- RbZn2BO3Cl2 (space group R32), at 6 GPa: r²SCAN mean atomic volume 17.8 Å³ per atom
- MgSc2C (space group R-3m): r²SCAN mean atomic volume 19.3 Å³ per atom
- AlGa3N3As (space group Cm): HSE mean atomic volume 13.6 Å³ per atom
- Ti2Sn (space group Cmmm): r2SCAN+rVV10 mean atomic volume 18.1 Å³ per atom; vs experiment: Ti2Sn (P63/mmc): volume = 17.81 Å³/atom (diffraction)
- CuZn2Ga (space group P63/mmc): SOGGA mean atomic volume 14.1 Å³ per atom
- ordered SrZn0.75Hg0.25As (space group P1): HSE mean atomic volume 26.3 Å³ per atom
- BaSr5SSe3Te2 (space group Cm), -0.8% uniaxial strain along [100]: r²SCAN mean atomic volume 33.3 Å³ per atom
- Mg2NiCu (space group Fm-3m): SCAN+rVV10 mean atomic volume 14.0 Å³ per atom
- CoRh7 (space group Fm-3m): HSE (remark: not the ground state) mean atomic volume 13.5 Å³ per atom
- IrNiGe (space group P4/nmm): GGA-PBEsol mean atomic volume 13.0 Å³ per atom
- TlCd2BO3BrCl (space group R3): r²SCAN mean atomic volume 25.6 Å³ per atom
- BaMgPH (space group P63mc), -3% biaxial strain in the (0001) plane: PET-OMAD-S+D3(BJ) (machine-learned potential) mean atomic volume 20.7 Å³ per atom